Computed values

| crystal | symmetry | case | theory | cell volume per atom [Å³ per atom] | lab value |
|---|---|---|---|---|---|
| CaIn2 | Fd-3m | - | PET-OMat-S (machine-learned potential) | 28.1 | - |
| A-type Y2O3 | - | - | PET-MAD-S 1.6 (machine-learned potential) | 13.6 | Y2O3 (Ia-3): volume 14.81 Å³/atom (diffraction) |
| MoWGe2Si2 | P4mm | 1 + 1 superlattice | LDA | 13.9 | - |
| hexagonal LaCl3 | P63/m | - | GGA-PBEsol | 25.7 | - |
| fluorite-type NiSi2 | - | - | GGA-PBEsol | 13.0 | volume 13.17 Å³/atom (diffraction) |
| ZrSnGeSiO8 | Pm | 2 + 2 superlattice | SevenNet-0 (machine-learned potential) | 10.8 | - |
| ferroelectric LiTaO3 | - | - | MACE-MPA-0 (machine-learned potential) | 10.9 | volume 10.57 Å³/atom (293 K, diffraction) |
| NaNbO3 | R3c | - | vdW-DF-C09 | 11.9 | volume 11.93 Å³/atom (84 K, diffraction) |
| PbHgSTe | P3m1 | - | PET-MAD-S 1.6 (machine-learned potential) | 35.1 | - |
| In2GaP2As | Imm2 | - | GGA-PBE | 25.5 | - |
| ordered PdGe0.5Si0.5 | Pmc21 | - | PET-OMAD-S (machine-learned potential) | 15.2 | - |
| In3Ga3P5As | Cm | superlattice with a 2 + 2 repeat | GGA-PBE | 24.3 | - |
| Fe4Co | I4/m | - | SevenNet-l3i5 (machine-learned potential) | 11.7 | - |
| Ba2ZrSnO6 | P4/mmm | - | GGA-PBE | 14.9 | - |
| ordered NbAs0.5P0.5 | Imm2 | - | SevenNet-0 (machine-learned potential) | 17.2 | - |
| TiVCrN3 | P-3m1 | - | PET-OMat-S (machine-learned potential) | 9.0 | - |
| ThNBr | P4/nmm | - | r²SCAN | 22.5 | - |
| TcNi | P4/mmm | superlattice with a 1 + 1 repeat | r²SCAN | 12.3 | - |
| ZnMnSeS | P3m1 | superlattice with a 2 + 2 repeat | GGA-PBE | 23.0 | - |
| ordered Cd0.5Hg0.5S | P3m1 | superlattice with a 3 + 3 repeat | GGA-PBE | 26.5 | - |
| BaSrW2O6 | P4/mmm | - | PET-OMat-S (machine-learned potential) | 14.2 | - |
| Ga2PAs | Pmn21 | - | CHGNet 0.3.0+D3(BJ) (machine-learned potential) | 21.2 | - |
| Ba2TiSnO6 | P4/mmm | - | LDA | 13.1 | - |
| HfSnCO | R3m | - | r²SCAN | 17.0 | - |